First-principles data

With PBE+D3(BJ), we obtain for ordered ReSe1.5Te0.5 (No. 156) (remark: doubtful) a lattice parameter c of 12.85 angstrom. Calculations on RuTaBa2O6 (No. 123) (-2% uniaxial strain along [100]) with r2SCAN yield a lattice parameter c of 8.139 angstrom, a mass density of 8.139 g cm⁻³, an average nearest-neighbor distance of 2.143 angstrom, a min. Ta–1NN distance of 1.963 angstrom, a longest center-to-vertex distance in the Ta coordination polyhedron of 2.051 angstrom and a mean lateral strain ε_lat of 0.557 %. With PBEsol, we obtain for NiAs-type magnesium telluride (-1% biaxial strain in the (10-10) plane) a lattice parameter c of 6.739 angstrom, a mass density of 4.954 g cm⁻³, an average nearest-neighbor distance of 2.935 angstrom, a min. Te–1NN distance of 2.935 angstrom, a longest center-to-vertex distance in the Te coordination polyhedron of 2.955 angstrom and a strain perpendicular to the (10-10) plane of 0.840 %. In experiments on unstrained MgTe (phase not stated), the density is 3.86 g/cm³ (hexagonal). With PBE, we obtain for Al2NiNb (No. 119) (+1% uniaxial strain along [100]) a lattice parameter c of 8.189 angstrom, a mass density of 5.748 g cm⁻³, an average nearest-neighbor distance of 2.693 angstrom, a min. Ni–1NN distance of 2.693 angstrom, a longest center-to-vertex distance in the Ni coordination polyhedron of 2.822 angstrom and a mean lateral strain ε_lat of -0.443 %. With PBE, we obtain for ordered Mg0.5Cd0.5Se (No. 160) (-1% biaxial strain in the (10-10) plane) a lattice parameter c of 20.86 angstrom, a mass density of 4.366 g cm⁻³, an average nearest-neighbor distance of 2.608 angstrom, a min. Se–1NN distance of 2.584 angstrom, a longest center-to-vertex distance in the Se coordination polyhedron of 2.668 angstrom and a strain perpendicular to the (10-10) plane of 1.003 %. Calculations on ordered MoS0.25Se0.25Te1.5 (No. 156) (+2% biaxial strain in the (10-10) plane) with rev-vdW-DF2 yield a lattice parameter c of 28.00 angstrom, a mass density of 7.126 g cm⁻³, an average nearest-neighbor distance of 2.648 angstrom, a min. Mo–1NN distance of 2.460 angstrom, a longest center-to-vertex distance in the Mo coordination polyhedron of 2.746 angstrom and a strain perpendicular to the (10-10) plane of -0.624 %. Calculations on Ni5PtMn2 (No. 123) (-1% uniaxial strain along [100]) with PBEsol yield a lattice parameter c of 7.137 angstrom, a mass density of 10.86 g cm⁻³, an average nearest-neighbor distance of 2.484 angstrom, a min. Pt–1NN distance of 2.532 angstrom, a longest center-to-vertex distance in the Pt coordination polyhedron of 2.586 angstrom and a mean lateral strain ε_lat of 0.373 %. Calculations on CuSc2KO4 (No. 12) (at 4 GPa) with PBEsol (remark: doubtful) yield a lattice parameter c of 5.426 angstrom and a longest center-to-vertex distance in the Sc coordination polyhedron of 2.164 angstrom. Calculations on WGeSi (No. 107) (+0.75% biaxial strain in the (100) plane) with PBEsol yield a lattice parameter c of 8.076 angstrom, a mass density of 11.00 g cm⁻³, an average nearest-neighbor distance of 2.640 angstrom, a min. W–1NN distance of 2.638 angstrom, a longest center-to-vertex distance in the W coordination polyhedron of 2.758 angstrom and a strain perpendicular to the (100) plane of -0.419 %. With PBEsol, we obtain for rhombohedral lithium niobate (No. 161) (-2% uniaxial strain along [11-20]) a lattice parameter c of 13.89 angstrom, a mass density of 4.716 g cm⁻³, an average nearest-neighbor distance of 1.905 angstrom, a min. Nb–1NN distance of 1.869 angstrom, a longest center-to-vertex distance in the Nb coordination polyhedron of 2.152 angstrom and a mean lateral strain ε_lat of 0.488 %. In the lab, unstrained LiNbO3 (R3c) shows a = 5.148, c = 13.848 Å (powder XRD) and a density of 4.65 g/cm³ (single crystal, 298 K). With PBEsol, we obtain for ordered InGa0.5Al0.5O3 (No. 146) (+1.5% biaxial strain in the (10-10) plane) a lattice parameter c of 13.96 angstrom, a mass density of 6.343 g cm⁻³, an average nearest-neighbor distance of 1.982 angstrom, a min. Al–1NN distance of 1.925 angstrom, a longest center-to-vertex distance in the Al coordination polyhedron of 1.988 angstrom and a strain perpendicular to the (10-10) plane of -1.242 %. Calculations on tetragonal BTO (+3% biaxial strain in the (100) plane) with PBEsol yield a lattice parameter c of 4.182 angstrom, a mass density of 5.840 g cm⁻³, an average nearest-neighbor distance of 2.081 angstrom, a min. Ti–1NN distance of 1.807 angstrom, a longest center-to-vertex distance in the Ti coordination polyhedron of 2.375 angstrom and a strain perpendicular to the (100) plane of -1.974 %. Experiment gives unstrained BaTiO3 (P4mm) a density of 6 g/cm³ (300 K). Experiment gives unstrained BaTiO3 (ferroelectric tetragonal perovskite, P4mm) a = 3.992, c = 4.036 Å (300 K). With r2SCAN, we obtain for Ta2SrBa3O9 (No. 194) (-0.8% biaxial strain in the (10-10) plane) a lattice parameter c of 15.77 angstrom, a mass density of 6.738 g cm⁻³, an average nearest-neighbor distance of 2.160 angstrom, a min. Ba–1NN distance of 2.773 angstrom and a longest center-to-vertex distance in the Ba coordination polyhedron of 3.050 angstrom. In experiments on unstrained Ta2SrBa3O9 (P63/mmc), a = 6.079, c = 15.32 Å (diffraction). With PBEsol, we obtain for MnZrO3 (R-3) (-1.6% uniaxial strain along [1-100]) a lattice parameter c of 14.30 angstrom, a mass density of 5.411 g cm⁻³, an average nearest-neighbor distance of 2.046 angstrom, a min. Zr–1NN distance of 2.030 angstrom, a longest center-to-vertex distance in the Zr coordination polyhedron of 2.190 angstrom and a mean lateral strain ε_lat of 0.620 %. Calculations on Hf2TaS4Se2 (No. 164) with PBE+D3(BJ) (remark: doubtful) yield a lattice parameter c of 17.59 angstrom. With PBEsol, we obtain for ordered AlSb0.25As0.75 (No. 156) (remark: doubtful) a lattice parameter c of 13.48 angstrom. Calculations on LiHTa2O6 (No. 146) with PBEsol (remark: doubtful) yield a lattice parameter c of 14.74 angstrom. With PBE, we obtain for ordered In0.6Ga0.4P (No. 119) (-2.4% uniaxial strain along [100]) a lattice parameter c of 29.33 angstrom, a mass density of 4.454 g cm⁻³, an average nearest-neighbor distance of 2.474 angstrom, a min. P–1NN distance of 2.400 angstrom, a longest center-to-vertex distance in the P coordination polyhedron of 2.558 angstrom and a mean lateral strain ε_lat of 0.582 %. With PBE+D3(BJ), we obtain for VHfTaS6 (P3m1) (+1% uniaxial strain along [1-100]) a lattice parameter c of 16.92 angstrom, a mass density of 5.880 g cm⁻³, an average nearest-neighbor distance of 2.453 angstrom, a min. V–1NN distance of 2.385 angstrom, a longest center-to-vertex distance in the V coordination polyhedron of 2.399 angstrom and a mean lateral strain ε_lat of -0.178 %. With PBEsol, we obtain for wurtzite gallium arsenide (No. 186) (+2% biaxial strain in the (10-10) plane) a lattice parameter c of 6.706 angstrom, a mass density of 5.153 g cm⁻³, an average nearest-neighbor distance of 2.454 angstrom, a min. Ga–1NN distance of 2.454 angstrom, a longest center-to-vertex distance in the Ga coordination polyhedron of 2.497 angstrom and a strain perpendicular to the (10-10) plane of -1.054 %. Measurements on unstrained GaAs (P63mc) find a = 3.989, c = 6.564 Å (powder). Measurements on unstrained GaAs (zincblende, F-43m) find a density of 5.316 g/cm³ (300 K). With PBE, we obtain for Sc2AsPO8 (I-4m2) (+1% uniaxial strain along [100]) a lattice parameter c of 5.988 angstrom, a mass density of 3.886 g cm⁻³, an average nearest-neighbor distance of 1.731 angstrom, a min. P–1NN distance of 1.559 angstrom, a longest center-to-vertex distance in the P coordination polyhedron of 1.561 angstrom and a mean lateral strain ε_lat of -0.173 %. With PBEsol, we obtain for ordered YCl1.5Br1.5 (No. 6) (remark: doubtful) a lattice parameter c of 8.106 angstrom. With PBEsol, we obtain for CoTi (No. 187) (remark: doubtful) a lattice parameter c of 3.790 angstrom. With PBE+D3(BJ), we obtain for ReW3Se8 (No. 187) (-1.6% uniaxial strain along [11-20]) a lattice parameter c of 25.59 angstrom, a mass density of 9.723 g cm⁻³, an average nearest-neighbor distance of 2.526 angstrom, a min. Se–1NN distance of 2.526 angstrom, a longest center-to-vertex distance in the Se coordination polyhedron of 2.536 angstrom and a mean lateral strain ε_lat of 0.241 %. With PBE, we obtain for CuRuLa2Sb4 (No. 115) (+0.5% biaxial strain in the (100) plane) a lattice parameter c of 10.29 angstrom, a mass density of 7.531 g cm⁻³, an average nearest-neighbor distance of 2.952 angstrom, a min. Sb–1NN distance of 2.651 angstrom, a longest center-to-vertex distance in the Sb coordination polyhedron of 3.425 angstrom and a strain perpendicular to the (100) plane of -0.495 %. Calculations on MgZnCl4 (P-4m2) (+1% uniaxial strain along [110]) with r²SCAN+D3(BJ) (remark: doubtful) yield a lattice parameter c of 10.37 angstrom. Calculations on α-lithium gallate (No. 166) (-1.2% uniaxial strain along [11-20]) with PBEsol yield a lattice parameter c of 14.46 angstrom, a mass density of 5.127 g cm⁻³, an average nearest-neighbor distance of 2.026 angstrom, a min. O–1NN distance of 1.994 angstrom, a longest center-to-vertex distance in the O coordination polyhedron of 2.155 angstrom and a mean lateral strain ε_lat of 0.285 %. Experiment gives unstrained LiGaO2 (orthorhombic, class 2mm, Pna21) a density of 4.19 g/cm³. Experiment gives unstrained LiGaO2 (α, trigonal, R-3m) a = 2.911, c = 14.47 Å. With PBEsol, we obtain for L10 CuAu (No. 123) a lattice parameter c of 3.565 angstrom, a mass density of 15.22 g cm⁻³ and an average nearest-neighbor distance of 2.677 angstrom. Experiment gives CuAu (P4/mmm) a = 2.8, c = 3.67 Å (diffraction). Experiment gives CuAu (tetra-auricupride, P4/mmm) a density of 15.03 g/cm³. With PBE+D3(BJ), we obtain for In2S3 (R-3m) (+2% uniaxial strain along [1-100]) a lattice parameter c of 26.21 angstrom, a mass density of 4.862 g cm⁻³, an average nearest-neighbor distance of 2.581 angstrom, a min. In–1NN distance of 2.524 angstrom, a longest center-to-vertex distance in the In coordination polyhedron of 2.888 angstrom and a mean lateral strain ε_lat of -0.618 %. Experimentally, unstrained In2S3 (β, I41/amd) has a density of 4.613 g/cm³ (single crystal). With PBEsol, we obtain for ZnPdAu3Co3 (No. 99) (remark: doubtful) a lattice parameter c of 14.70 angstrom. With PBE, we obtain for SnHfZn2O6 (No. 146) (+1.6% biaxial strain in the (10-10) plane) a lattice parameter c of 14.64 angstrom, a mass density of 7.164 g cm⁻³, an average nearest-neighbor distance of 1.993 angstrom, a min. Hf–1NN distance of 2.067 angstrom, a longest center-to-vertex distance in the Hf coordination polyhedron of 2.172 angstrom and a strain perpendicular to the (10-10) plane of -0.811 %. With rVV10, we obtain for CdSnO2 (No. 99) (remark: doubtful) a lattice parameter c of 4.401 angstrom.